antifluorite Mg2Ge (space group Fm-3m), interstitial Co by r2SCAN -> V(host + one Co atom) − V(host) -2.6 Å3, M_tot(host cell + one Co atom) − M_tot(host cell) 2.51 μ_B
FeN (space group F-43m), (111)-oriented surface by r2SCAN (remark: may be polar) -> surface formation energy 1.7 J m-2
alpha-MoHg2O4 by r2SCAN+D4 -> heat of formation -1.4 eV atom⁻¹
Ba2AgTe4 (space group P-4m2), (112) surface by r2SCAN -> vacuum work function 4.7 eV
orthorhombic NiGe (space group Pnma), (111) surface, no spin by r2SCAN -> surface formation energy 1.4 J m-2
stibioclaudetite (SbAsO3), (010)-oriented surface by r2SCAN+rVV10 -> surface formation energy 0.2 J m-2
Rh2Y3Si3 (space group Cmcm) by r2SCAN -> average volume per atom 19 Å^3/atom
Zn3MgO4 (space group Cm), (010)-oriented surface by the study of adsorption in HSE06+D4 (starting from r2SCAN's structures) (remark: at this coverage) -> energy change on hydrogen adsorption using the HSE06 hybrid functional with Grimme's D4 dispersion 0.564 eV
Co2ZnSi (space group P4/mmm), (102) surface, no spin by PBEsol -> vacuum work function 5.1 eV
FeKSiO4 (space group P31c) by HSE06 -> highest magnetic moment on any atom 3.83 μ_B, spontaneous magnetization 0.00 T, lowest energy among non-FM spin configurations, referenced to FM -8 meV per magnetic atom
Al3CoZr2 (space group R-3m) by r2SCAN -> density 5.34 g/cm^3, formation energy with respect to competing phases 16 meV/atom, cohesive energy Ec 5.03 eV atom⁻¹, density of states at the Fermi level 0.54 per eV per atom
ScMnGe2 (space group Pbam) by r2SCAN -> heat of formation -0.6 eV atom⁻¹
Zn3CdTe4 (space group P-43m), argon interstitial (Ar_i) by r2SCAN+rVV10 -> binding energy Eb of one inserted Ar atom -2.41 eV, V(host + one Ar atom) − V(host) 27.4 Å3, M_tot(host cell + one Ar atom) − M_tot(host cell) 0.00 μ_B
chalcopyrite CdGeAs2 by HSE06+D3 -> calculated electronic band gap 0.7 eV [experimental value: band gap = 0.57 eV]
ScAgSe2 (space group P-3m1) by HSE06 with spin-orbit coupling where it matters, at 300 K -> HSE06 density-of-states hole mass mdh 0.33 m0
BiPd40Mg8Sb7 (space group I4/mmm) by r2SCAN -> average volume per atom 17 Å^3/atom
GaCaBaF7 (space group P2/c) by HSE06 -> calculated direct band gap 8.53 eV
TaHf5C4 (space group C2/m) by LDA -> bulk modulus B 206 GPa
WAl12Sr7O24Se2 (space group Cm) by HSEsol (remark: the magnetic order is undecided) -> net magnetic moment μ 0.1 μB per atom
HgCuAgSiSe4 (space group I-4), chlorine interstitial (Cl_i) by a hydrogen-like model (on r2SCAN's band mass) (remark: a hydrogen-like estimate) -> EC − ED 0.01 eV, distance of the deepest charge transition level from the closer band edge 0.01 eV
MoMg3N4 (space group Pmn21) by HSE06 (on a learned potential's structures, which DFT didn't relax again where its forces were small, with any size correction from that potential's own relaxations, and in HSE06's lattice) -> HSE06 diffusion barrier for interstitial copper along the most favourable path 0.522 eV
Bi3SbTe6 (space group P21/m) by r2SCAN+D4 -> heat of formation -0.2 eV atom⁻¹
Nb5SiB2 (space group I4/mcm), (211) surface by r2SCAN -> surface formation energy 2.9 J m-2
Ti6SiC4 (space group P63/mmc) by r2SCAN -> heat of formation -0.9 eV atom⁻¹
In2PdLa (space group Cmcm) by LDA -> bulk modulus B 90 GPa
CdThMo3O12 (space group P63/m) by HSE06 -> heat of formation -2.3 eV atom⁻¹
Al2Sc6O (space group Fm-3m) by r2SCAN -> heat of formation -1.0 eV atom⁻¹
ZnAg2GeSeS3 (space group Cm), neutral missing zinc atom (v_Zn), Zn-rich conditions by r2SCAN+rVV10 -> defect formation enthalpy ΔHf 2.7 eV
CaLuIr4 (space group F-43m) by r2SCAN -> root mean square Fermi velocity 3.25 10⁵ m/s, plasma frequency ωp along a 3.63 eV, ωp,b 3.63 eV, c-axis plasma frequency 3.63 eV
Hf7N8 (space group P-1) by r2SCAN -> heat of formation -1.9 eV atom⁻¹
PtSc2Ge (space group P21/m) by r2SCAN -> density 7.78 g/cm^3, formation energy with respect to competing phases -26 meV/atom, cohesive energy Ec 5.55 eV atom⁻¹, density of states at the Fermi level 0.12 per eV per atom
AgNaTe (space group F-43m), non-spin-polarized by r2SCAN+rVV10 -> calculated direct band gap 0.70 eV